[DFT (PBE)] CoFe (P6̄m2, no. 187): atomic volume = 11.4 A^3/atom [observed: CoFe (Pm-3m): volume 11.66 Å³/atom (diffraction)]
[DFT (PBEsol)] Ga₃ScO₆ (Cm, no. 8), under biaxial strain of -3.6% in the (001) plane: atomic volume = 10.7 A^3/atom
[rSCAN] GaAlN₂ (P3m1, no. 156), P3m1 ordering, 17% unlike pairs (remark: doubtful: it includes the strain energy of another functional's geometry): energy relative to the P3m1 ordering with 33% unlike pairs = -0.086 meV atom⁻¹
[HSEsol] InB₂As₃ (Fmm2, no. 42): calculated band-gap energy = 0.00 eV
[DFT (PBE)] double perovskite Cs2AgInBr6 (Fm-3m): calculated band-gap energy = 0.22 eV [observed: optical gap 2.36 eV (powder, diffuse reflectance)]
[DFT-LDA] Li₂CrSe₂ (P4̄m2, no. 115): total magnetic moment per atom = 0.80 Bohr magnetons per atom
[DFT-LDA] Ta2PVO10 (Pm): crystal density = 6.784 g/cm³, average nearest-neighbor distance = 1.748 Å, lattice constant a = 6.234 Å, unit-cell parameter b = 3.540 Å, c lattice constant = 6.745 Å, lattice parameter β (conventional cell) = 96.76 °
[rev-vdW-DF2] ScGe2SbTe5 (P3m1): atomic volume = 29.2 A^3/atom
[DFT (PBE)] Sn2SeTe (R-3m): atomic volume = 30.7 A^3/atom
[rev-vdW-DF2] CuSn₂GeO₄ (Cm, no. 8): formation energy = -1.03 eV per atom
[DFT (PBEsol)] InGa₂P₃ (Imm2, no. 44): atomic volume = 21.7 A^3/atom
[HSE06@PBE] Zn2SSe (Cm): calculated band-gap energy = 2.78 eV
[DFT (PBE)] Bi₂Te₂S, nanosheet, uniaxial strain of +3.6% parallel to the shortest primitive vector: average nearest-neighbor distance = 3.032 Å, geometric thickness (center to center of the outermost atoms) = 6.986 Å, d_min(Bi–first shell) = 3.020 Å, distance from bismuth to the furthest atom in its first coordination sphere = 3.069 Å, in-plane strain perpendicular to the loading direction = -0.858 %
[DFT (PBEsol)] In₂Al₂P₃As (Pmm2, no. 25): formation energy = -0.36 eV per atom
[DFT (PBEsol)] SiGe₂C (P4̄m2, no. 115): minimum optical phonon frequency ω_min at the Γ point (imaginary modes negative) = 117.5 cm⁻¹
[DFT (PBEsol)] Sn₃Se₂Te (P3̄m1, no. 164) (remark: without LO-TO splitting): ω_max(Γ) = 152 cm⁻¹